DFT results

crystal; symmetry; system; functional; remark; result; observed
ordered Cd0.5Zn0.5Te; P3m1; -0.8% [1-100] uniaxial strain; DFT-PBEsol; -; electron effective mass 0.07 m_e; -
LaYO3; P3m1; +1% uniaxial strain along [11-20]; DFT-PBEsol; without LO-TO splitting; highest zone-center phonon 493 cm-1; -
InZnScO4; R3m; -; DFT-PBEsol; -; "lattice constant a 3.395 Å; lattice constant c 26.38 Å; density 5.471 g/cm³; mean distance to the nearest neighbour 2.025 Å"; -
ordered Ta0.5Nb0.5Ru; P4mm; P = 4 GPa; DFT-PBEsol; -; "lattice constant a 3.014 Å; lattice constant c 27.00 Å; density 12.89 g/cm³; mean distance to the nearest neighbour 2.677 Å; shortest distance from Ta to its first shell of neighbours 2.631 Å; longest distance from Ta to its first shell of neighbours 3.380 Å"; -
BeAl; R-3m; -; revPBE; -; formation energy 0.2 eV/atom; -
ZrSnSSe3; -; sheet, +1.2% uniaxial strain along a shortest lattice vector; DFT-PBE; -; "lattice constant a 3.803 Å; lattice constant b 6.674 Å; mean distance to the nearest neighbour 2.631 Å; height between the outermost atoms 3.263 Å; shortest distance from Zr to its first shell of neighbours 2.512 Å; longest distance from Zr to its first shell of neighbours 2.806 Å"; -
ordered Ga0.875In0.125N; Cmmm; -; PET-MAD-S 1.6 (machine-learned potential); -; volume 10 Å³/atom; -
BaSrTi2O6; P4/mmm; -; DFT-PBE; -; lowest optical phonon at the zone centre (negative if imaginary) -195.0 cm⁻¹; -
KF; Fm-3m; -; SCAN; -; "shear modulus (Hill average) 19.04 GPa; Young's modulus (Hill average) 48.88 GPa; elastic constant C11 83.64 GPa; elastic constant C12 14.76 GPa; elastic constant C44 12.51 GPa"; shear modulus = 16.4 GPa (single crystal, Voigt-Reuss-Hill average of single-crystal constants), Young's modulus = 41 GPa, C11 = 65.6 GPa (single crystal, 300 K), C12 = 14.6 GPa (NaCl type, single crystal, 298 K), C44 = 12.3 GPa (at room temperature, on a single crystal)
ordered Mg0.5Cd0.5SnO3; R3; (0001) in-plane biaxial strain of -1%; PBEsol+D3; -; calculated band gap 1.7 eV; -
Cd2SSe; -; sheet; DFT-PBE; without LO-TO splitting; highest zone-center phonon 223 cm-1; -
CrTiN2; P3m1; -1.5% [0001] uniaxial strain; vdW-DF-cx; -; magnetic moment 0.5 μB/atom; -
Mo2WTaP4; Cm; (100) in-plane biaxial strain of +2%; DFT-PBE; -; "lattice constant a 8.511 Å; lattice constant b 3.321 Å; lattice constant c 8.769 Å; density 9.200 g/cm³; mean distance to the nearest neighbour 2.466 Å; shortest distance from Mo to its first shell of neighbours 2.459 Å"; -
Si2GeN4; P21/m; +2% uniaxial strain along [010], other dimensions held; PET-OMAD-S+D3(BJ) (machine-learned potential); -; lowest optical phonon at the zone centre (negative if imaginary) 130.3 cm⁻¹; -
NbLiO3; P4mm; -; HSE06@PBE; -; calculated band gap 3.8 eV; NbLiO3 (R3c): band gap = 4.0 eV (approximate)
γ-TiAl; P4/mmm; -2% uniaxial strain along [100]; DFT-PBEsol; -; lowest optical phonon at the zone centre (negative if imaginary) 268.5 cm⁻¹; -